Within r2SCAN, neutral antisite Ti on the Ge sublattice (Ti_Ge) in TiPdGe (titanium palladium germanide) (No. 187) (supercell size: 36 atoms, reference: pure elements) is found to have a formation enthalpy of 1.58 eV. Measurements on Ba2CoWO6 (Fm-3m) find an ordered moment of 2 μB (cubic double perovskite, rock-salt ordered, powder, for Co, 2 K, neutron diffraction). Within PBEsol, Ba2CoWO6 (barium cobalt tungsten oxide) (No. 225) is found to have a mean density of states in a window of roughly ±0.4 eV centred on EF of 0.338 states/eV per atom, a spin polarization near the Fermi level of -92.14 % and a largest on-site spin moment of 2.588 Bohr magnetons. KFeAgF6 (C2) was studied in optB88-vdW (remark: doubtful: it includes the strain energy of another functional's geometry), where its formation enthalpy equals -2.20 eV/atom. Within PBEsol, InBiTe2 (indium bismuth telluride) (No. 166) is found to have an atomic volume of 31.9 Å^3/atom. Within r2SCAN+D3(BJ)-ATM, a free-standing 2D crystal of In2Te3 (indium telluride) (No. 12) (2L) is found to have an ionisation energy of 5.09 eV. In experiments on Ni0.75Pt0.25 (alloy), the saturation moment per atom is 0.44 μB. Within PBEsol+SOC, intermetallic PtNi3 (No. 139) is found to have a net magnetization of 0.57 μB per atom. Substitutional Te on the As site (Te_As) (site 1 of 5) in As5GaIn5Sb (No. 8) (1-in-15 replacement) was studied in HSE06 (remark: doubtful), where its substitution energy equals 0.80 eV. Within HSE06, neutral antisite Ca on the La sublattice (Ca_La) in CaLaNi4Ge2 (calcium lanthanum nickel germanide) (No. 187) (supercell size: 32 atoms, reference: pure elements) (remark: doubtful: it includes the strain energy of another functional's geometry) is found to have a formation enthalpy of 0.42 eV. Within HSE06, the (100) facet of Rb2UO4 (rubidium uranium oxide) (No. 139) (8.7 Å thick film) is found to have an ionisation energy of 4.50 eV. Within PBEsol, Zr3IrGa5 (P-62m) is found to have a formation enthalpy of -0.71 eV/atom. AgFeI4 (silver iron iodide) (No. 82) was studied in revM06 (remark: not the ground state), where its largest on-site spin moment equals 3.949 Bohr magnetons. Within HSE12s, the (010) surface of SrSiO3 (Pna21) (16.9 Å film) is found to have a calculated band gap of 5.58 eV. LaRhPF (P4/nmm) was studied in PBEsol, where its mean density of states in a window of roughly ±0.4 eV centred on EF equals 0.459 states/eV per atom. BaAgVTe3 (barium silver vanadium telluride) (No. 11) was studied in r2SCAN, where its mean density of states in a window of roughly ±0.4 eV centred on EF equals 0.370 states/eV per atom, its spin polarization near the Fermi level equals 72.66 % and its largest on-site spin moment equals 2.304 Bohr magnetons. Substitutional Bi on the Sn site (Bi_Sn) in MgO8P2Sn (No. 12) (1-in-4 replacement) was studied in BEEF-vdW, where its net spin magnetic moment per cell equals 1 Bohr magnetons and its largest on-site spin moment equals 0.168 Bohr magnetons. Within PET-OMat-S (machine-learned potential), the intermetallic NiAg8(110) surface (No. 139) (6.0 Å thick film) is found to have a surface formation energy of 0.79 J/m2. A neutral Te vacancy (5-fold site) in Sc2Te3 (P-1) (30-atom cell) was studied in PBEsol (remark: doubtful: the moment doesn't fit the electron count, so bands are partly filled on this k-mesh), where its calculated largest energy gap near the Fermi level equals 0.260 eV and its calculated E_gap (HOMO-LUMO) equals 0.000 eV. Within HSE06, Cd2SnPbP4 (cadmium tin lead phosphide) (No. 82) is found to have a harmonic mean of the directional hole effective masses of 0.129 m_0 and a CdSnP2–CdPbP2 mixing energy (I-42d endmembers as reference) of -0.112 meV/atom. Within LDA, the intermetallic Sr2Ag2In(100) surface (No. 15) (10.3 Å thick film) (remark: doubtful: it includes the strain energy of another functional's geometry) is found to have a surface formation energy of 0.68 J/m2. Within r2SCAN+rVV10, substitutional Cd on the Li site (Cd_Li) in ILiO3 (No. 143) (1-in-6 replacement) is found to have a net spin magnetic moment per cell of 0.924 Bohr magnetons and a largest on-site spin moment of 0.057 Bohr magnetons. Substitutional F on the O site (F_O) (site 1 of 24) in H4K4Mo5O23Se2 (No. 5) (1-in-46 replacement) was studied in rev-vdW-DF2, where its net spin magnetic moment per cell equals 1 Bohr magnetons and its largest on-site spin moment equals 0.744 Bohr magnetons. Within PBEsol, a neutral Ga vacancy defect (Vac_Ga) (site 3 of 3) in AlGa3N3P (No. 6) (supercell size: 32 atoms, reference: pure elements) is found to have a formation enthalpy of 1.75 eV. Within r2SCAN, Sb substituting for Sn (site 4 of 6) in Sn2GeSi (Pm) (1 in 12) is found to have a mean density of states in a window of roughly ±0.4 eV centred on EF of 0.164 states/eV per atom. the intermetallic Pt6Ni2Al(100) surface (No. 12) (8.1 Å thick film) was studied in r2SCAN, where its nearest-neighbor distance averaged over all atoms equals 2.562 angstrom, its slab thickness between the outermost nuclei equals 6.696 angstrom and its shortest interatomic distance equals 2.485 angstrom. Within r2SCAN+rVV10, neutral antisite S on the W sublattice (S_W) (next to 6 Se) in S2Se2VW (No. 156) (simulation box of 36 atoms) is found to have a mean density of states in a window of roughly ±0.4 eV centred on EF of 0.302 states/eV per atom, a spin polarization near the Fermi level of -26.32 %, a net spin magnetic moment per cell of 5.767 Bohr magnetons and a largest on-site spin moment of 0.989 Bohr magnetons. the Ag2Ba2S2Se(001) surface (No. 12) (17.8 Å thick film) was studied in HLE16, where its EA equals 2.96 eV. Within SCAN+rVV10, the (001) facet of ScNbGe (scandium niobium germanide) (No. 129) (22.1 Å thick film) is found to have a workfunction of 2.72 eV. Within HSE06, intermetallic Nb4RhPt3 (No. 123) is found to have a calculated band gap of 0.00 eV. When bulk Ni3Si (Pm-3m) is measured, the band gap is 0 eV (metallic, no gap). Within r2SCAN+rVV10, the L12 Ni3Si(311) surface (4.2 Å thick film) is found to have a calculated band gap of 0.00 eV. Within PBEsol, Hf substituting for Y in YIrSi (Pnma) (6.25% Hf) is found to have a mean density of states in a window of roughly ±0.4 eV centred on EF of 0.429 states/eV per atom. Within rMS-RPBEl, a neutral Pd vacancy defect (Vac_Pd) (13-fold site) in Y2Pd6B (yttrium palladium boride) (No. 123) (supercell size: 36 atoms, reference: pure elements) (remark: doubtful: it includes the strain energy of another functional's geometry) is found to have a formation enthalpy of 2.05 eV. Within r2SCAN, a neutral Sr vacancy defect (Vac_Sr) in F2OSb2Sr2Zr2 (No. 139) (simulation box of 36 atoms) is found to have an average nearest-neighbor outward relaxation at the defect site of 0.292 angstrom and a max. displacement of host atoms of 0.297 angstrom.